* Sr2HfZrO6 (I4/m): GGA-PBEsol volume 14 Å^3/atom
* TaPtAs2I2 (Pm, No. 6): DFT-LDA volume 24 Å^3/atom
* gamma′-TaCo3: CHGNet 0.3.0 (machine-learned potential) volume 12 Å^3/atom; vs experimental value: volume 12.36 Å³/atom (diffraction)
* ZnIn2HfO6 (R-3, No. 148): SevenNet-l3i5 (machine-learned potential) volume 13 Å^3/atom
* La2YAlO6 (C2/m, No. 12): MACE-MPA-0 (machine-learned potential) volume 13 Å^3/atom
* FeCd13 (C2/m, No. 12), -1.5% uniaxial strain along [010]: GGA-PBEsol volume 20 Å^3/atom
* Sr (Im-3m, No. 229): PET-MAD-S 1.6 (machine-learned potential) volume 56 Å^3/atom; vs experimental value: Sr (Fm-3m): volume 56.32 Å³/atom (diffraction)
* ordered Sc0.5In0.25Ga0.25N (P3m1, No. 156), P3m1 order with 30% unlike pairs: PET-OMat-S (machine-learned potential) volume 14 Å^3/atom